| crystal | space group | case | theory | remark | result | lab value |
|---|---|---|---|---|---|---|
| Sc$_4$HgSb$_4$S | R3m, rhombohedral | - | LDA | - | electron effective mass 0.36 m_e | - |
| SnPb$_3$S$_4$ | R$\bar{3}$m, rhombohedral | external pressure of 6 GPa | LDA | - | lowest optical phonon at the zone centre (negative if imaginary) 51.45 cm⁻¹ | - |
| Sn$_3$CSi$_2$ | Imm2, orthorhombic | - | HSE06 | without LO-TO splitting | highest zone-center phonon 909 cm-1 | - |
| GaNbO4 | C2/m | +3% biaxial strain in the (010) plane | HSE06 | - | lattice constant a 12.86 Å; lattice constant b 3.693 Å; lattice constant c 6.803 Å; density 4.895 g/cm³; mean distance to the nearest neighbour 1.879 Å; shortest distance from Ga to its first shell of neighbours 1.929 Å | GaNbO4 (C2/m): a = 12.66, b = 3.792, c = 6.615 Å (diffraction, on the paper's own axes) |
| BiMgRb | P4/nmm, tetragonal | - | LDA | - | theoretical smallest direct gap 0.494 eV | - |
| SrZnBiH | P3m1 | - | PET-OMAD-S (machine-learned potential) | - | volume 22 Å³/atom | - |
| AlW$_2$Ta$_2$ | I4/mmm, tetragonal | fixed Ta$_2$W$_2$Cu cell | PBEsol+SOC | - | density of states within about 0.2 eV of the Fermi level 0.729 states/eV per atom | - |
| Mg$_2$Cs$_2$PSb | P4mm, tetragonal | - | HSE06 | - | theoretical smallest direct gap 1.647 eV | - |
| Cu$_2$SiO$_3$ | Cmc2$_1$, orthorhombic | - | PBEsol | - | bulk modulus 32 GPa | - |
| HfCd$_2$O$_4$ | C2/m, monoclinic | (001) biaxial strain, ε$_∥$ = +2.25%, ε$_⊥$ = 0 | HSE06 | - | mean distance to the nearest neighbour 2.107 Å; shortest distance from O to its first shell of neighbours 2.065 Å; longest distance from O to its first shell of neighbours 2.266 Å | - |
| Fe$_2$ErSi$_2$ | I4/mmm, tetragonal | -1% (001) biaxial strain | r2SCAN | doubtful: it relaxed to a cell whose proportions differ from the given one's by over 8% | volume 15 Å³/atom | - |
| CdN$_6$ | C2, monoclinic | - | PBEsol | without LO-TO splitting | highest zone-center phonon 2172 cm-1 | - |